formula, space group, case, lab value, method, remark, formation enthalpy [eV per atom]
NbWSe4, P-6m2, -, -, r²SCAN, doubtful: it includes the strain energy of another functional's geometry, -0.76
C15 Al2Y, -, -, formation enthalpy = -160.4 kJ/mol (Calvet calorimetry), SCAN, doubtful: it includes the strain energy of another functional's geometry, -0.58
trigonal Ga3N2P, P3m1, -, -, optB86b-vdW, doubtful: it includes the strain energy of another functional's geometry, -0.34
monoclinic CrLi2O3, Cc, -, -, GGA-PBE, -, -2.02
orthorhombic FeGe2Mn5, Amm2, -, -, DFT-LDA, doubtful: it includes the strain energy of another functional's geometry, -0.04
tetragonal NbO4Sc, I-4m2, -, -, MACE-MPA-0 (machine-learned potential), -, -3.16
rhombohedral ordered Mg0.5Zn0.5SiO3, R3, -, -, DFT-LDA, -, -2.88
hexagonal NbP, P-6m2, -, -, r²SCAN, -, -1.10
trigonal C2MoTa2Zr, P3m1, -, -, GGA-PBEsol, -, -0.51
cubic ordered Ta0.5Nb0.5, Pm-3m, -, -, MACE-MPA-0 (machine-learned potential), -, 0.00
monoclinic ordered Sn0.125Si0.875C, Cm, -, -, optB88-vdW, doubtful: it includes the strain energy of another functional's geometry, -0.06
CoRuGeSi, P21, -, -, PET-OMat-S (machine-learned potential), -, -0.38
hexagonal C2Hf3, P63/mmc, -, -, DFT-LDA, doubtful: it includes the strain energy of another functional's geometry, -0.78
monoclinic C12Gd2Ir5Tb6, C2/m, -, -, PBE+U, -, -0.35
trigonal OSi6, P-31m, -, -, MACE-MPA-0 (machine-learned potential), doubtful: it includes the strain energy of another functional's geometry, 0.31
cubic O3TiY, Pm-3m, -, -, GGA-PBE, doubtful: it includes the strain energy of another functional's geometry, -2.96
monoclinic Hf3N8Si3, Pm, -, -, PW91, doubtful: it includes the strain energy of another functional's geometry, -1.27
monoclinic HfO2, C2/m, -, "HfO2 (monoclinic, P21/c): formation enthalpy = -1144.7 kJ/mol (298 K)", r²SCAN, doubtful, -3.85
HfMoS4, -, nanosheet, -, PET-OMAD-S (machine-learned potential), -, -1.09
orthorhombic AsIn2N, Pmm2, -, -, GGA-PBE, -, 0.10
trigonal CNTi2, P-3m1, -, -, r²SCAN, -, -1.53
rhombohedral Cr3O6Ti, R3, -, -, DFT-LDA, doubtful: it includes the strain energy of another functional's geometry, -2.48
Ba2SrTi3O9, Cm, -, -, GGA-PBEsol, doubtful: it includes the strain energy of another functional's geometry, -3.20
tetragonal GaO7Sr3V, I4mm, -, -, PBE+U, -, -2.83
orthorhombic Hg2Se2TeZn, Immm, -, -, WC, -, -0.24
rhombohedral ordered FeSn0.25Si0.75, R3, -, -, revPBE, doubtful: it includes the strain energy of another functional's geometry, -0.14
hexagonal MnNbS4, P-6m2, -, -, DFT-LDA, not the ground state; doubtful: it includes the strain energy of another functional's geometry, -0.91
orthorhombic O5TaV, Cmmm, -, -, GGA-PBE, -, -2.41
monoclinic ordered PdNiGe0.5Si1.5, Pm, -, -, BLYP, doubtful: it includes the strain energy of another functional's geometry, -0.20
tetragonal INb2Se8, I422, -, -, PET-MAD-S 1.6 (machine-learned potential), -, -0.66
orthorhombic O4SiTi, C2221, -, -, SevenNet-0 (machine-learned potential), -, -2.94
24R-CSi, -, -, "CSi (cubic, beta, F-43m): formation enthalpy = -65.3 kJ/mol (298.15 K)", r2SCAN+D3(BJ), doubtful: it includes the strain energy of another functional's geometry, -0.38